Calculated properties

Task: estimate the PET-MAD-S 1.6+D3(BJ) (machine-learned potential) result for 1T-SnSe₂ (under 2 GPa).
Answer: volume per atom 24.8 Å^3/atom
In the lab, SnSe2 (P-3m1) at ambient pressure shows a volume of 25.64 Å³/atom (diffraction).

Q: What does r2SCAN give for wurtzite ZnO (space group P6₃mc) (under biaxial strain of +1.6% in the (101̄0) plane)?
A: The volume per atom is 12.0 Å^3/atom.
Experiment gives unstrained ZnO (P63mc) a volume of 11.90 Å³/atom (293 K, diffraction).

Task: estimate the PBEsol result for PbMg₂SiAs₄ (space group I4̄).
Answer: volume per atom 26.1 Å^3/atom

Task: estimate the r²SCAN-L result for Li2O (space group Fm-3m) (+0.8% biaxial strain in the (110) plane).
Answer: volume per atom 8.0 Å^3/atom
When unstrained Li2O (Fm-3m) is measured, the volume is 8.19 Å³/atom (diffraction).